Computed values

DFT-PBEsol predicts that KN3 (R-3m) has a V/N of 20 A^3/atom. In the lab, KN3 (I4/mcm) shows a volume of 16.62 Å³/atom (diffraction).

r²SCAN+U predicts that RbKMo2F6 (I422) has a ΔEf of -2.5 eV atom⁻¹.

PBEsol+DMFT at 600 K predicts that Li2MnVO4 (P2/m) (double counting: following, kelvin: 600) has a proportion of states on the magnetic ions at that gap's poorer edge of 84 %.

r²SCAN+U predicts that MgMoF6 (R-3) (remark: the magnetic order is undecided) has a total magnetic moment per atom of 0.2 μ_B/atom.

derived from G₀W₀@HSE06 gives Li6O(O2)2 (P31m) a ΔEg (G₀W₀ − HSE06) of 2.35 eV.

r²SCAN with independent particles and G0W0's gap, at long wavelengths predicts that perovskite CsCaH3 (Pm-3m) (gap: G0W0, wavelength: 589, thickness: 500) has a zero-frequency IPA refractive index n(0) of 1.66 and a static birefringence Δn (IPA) of 0.000.

r²SCAN+rVV10 gives Ti2SnGeO6 (R3) a total magnetic moment per atom of 0.0 μ_B/atom.

DFT-r2SCAN gives LiMn3CrO8 (R3m) (transition: Curie) a ΔE (magnetically ordered → spin-disordered) of -1 meV per spin, a ratio of spin-disordered to spin-ordered local moment magnitude of 98 % and a pressure of the spin-disordered paramagnetic state relative to the magnetically ordered state of -0.7 GPa.

DFT-PBE predicts that Co2FeGa (Pm-3m) has a V/N of 12 A^3/atom. Experiment gives Co2FeGa (Fm-3m) a volume of 11.80 Å³/atom (diffraction).

r²SCAN+U gives Li7Mo8O16 (Cm) (remark: the magnetic order is undecided) a largest site-resolved magnetic moment of 1.70 μB and a spontaneous magnetization of 0.04 T.

r²SCAN+rVV10 predicts that Cs2KAgCl6 (Fm-3m) has a ΔEf of -1.6 eV atom⁻¹.

r²SCAN+rVV10 predicts that YF3 (Pm-3m) has a total magnetic moment per atom of 0.0 μ_B/atom.